First-principles data

| formula | space group | theory | remark | bulk modulus [GPa] | observed |
|---|---|---|---|---|---|
| W2IrPt | Pmm2 | MACE-MPA-0 (machine-learned potential) | - | 349 | - |
| ordered AlTa0.5Nb0.5O4 | C2 | MACE-MPA-0 (machine-learned potential) | doubtful | 196 | - |
| YScN2 | P4/mmm | GGA-PBEsol | - | 186 | - |
| YP | Fm-3m | DFT-LDA | - | 97 | - |
| LiCuBr2 | P4/mmm | SevenNet-l3i5 (machine-learned potential) | - | 36 | - |
| Ga3PAsSb | P3m1 | PET-OMAD-S (machine-learned potential) | - | 62 | - |
| ZrGeO4 | P21/c | rigid-ion Morse (force field) | - | 264 | ZrGeO4 (I41/a): bulk modulus = 238 GPa (high-pressure angle-dispersive powder X-ray diffraction) |
| ordered Ga0.2Al0.8N | R3m | PET-OMat-S (machine-learned potential) | - | 186 | - |
| MnNi4 | I4/mmm | MEAM (force field) | - | 175 | - |
| LuVAg | Fmm2 | MACE-MPA-0 (machine-learned potential) | doubtful: it relaxed to a cell whose proportions differ from the given one's by over 8% | 73 | - |
| La2LuNbO7 | Ama2 | MACE-MPA-0 (machine-learned potential) | - | 113 | - |
| TiTaRuCo | Pmmm | GGA-PBEsol | - | 227 | - |
| CoZn5O6 | P3m1 | rigid-ion Morse (force field) | - | 145 | - |
| Rb4ZrSe4 | P-43m | MACE-MPA-0 (machine-learned potential) | - | 15 | - |
| Cr3FeO6 | R3 | MACE-MPA-0 (machine-learned potential) | - | 135 | - |
| Th2Zn | I4/mcm | PET-OMat-S (machine-learned potential) | - | 67 | - |
| Fe5Pt3Ni2 | P4/mmm | SevenNet-0 (machine-learned potential) | - | 193 | - |
| ordered Sr0.5Ca0.5AlO3 | P4/mmm | CHGNet 0.3.0 (machine-learned potential) | - | 133 | - |
| ordered InP0.25As0.75 | I-42m | GFN1-xTB (tight binding) | - | 56 | - |
| fcc Fe | Fm-3m | SevenNet-l3i5 (machine-learned potential) | not the ground state | 123 | bulk modulus = 127 GPa (fcc, zero-pressure term of linear pressure fit, synchrotron X-ray diffraction) |
| SiO2 | I41/amd | GGA-PBE | - | 222 | SiO2 (rutile type, P42/mnm): bulk modulus = 313 GPa (single crystal, single-crystal XRD compression) |
| Be5ZnO6 | Cm | MACE-MPA-0 (machine-learned potential) | - | 175 | - |
| KLaNb2O6 | P4/mmm | MACE-MPA-0 (machine-learned potential) | - | 176 | - |
| CdZnPbO4 | Pmma | MACE-MPA-0+D3(BJ) (machine-learned potential) | - | 122 | - |
| MoCo2Al | P4/mmm | SevenNet-0 (machine-learned potential) | - | 139 | - |
| AgCu3Al | R3m | EAM (force field) | - | 107 | - |
| MgAgAs-type ScAuSn | - | r²SCAN | - | 101 | - |
| MnCoPt3Ni3 | P-4m2 | PET-OMat-S (machine-learned potential) | - | 179 | - |
| Sc2Y2AlN5 | C2/m | MACE-MPA-0+D3(BJ) (machine-learned potential) | - | 185 | - |
| CaFeO2 | P4/mmm | WC | - | 123 | - |
| PbBi2SnO6 | R3 | DFT-LDA | - | 83 | - |
| Sc2Os2O7 | Fd-3m | SevenNet-0 (machine-learned potential) | - | 207 | - |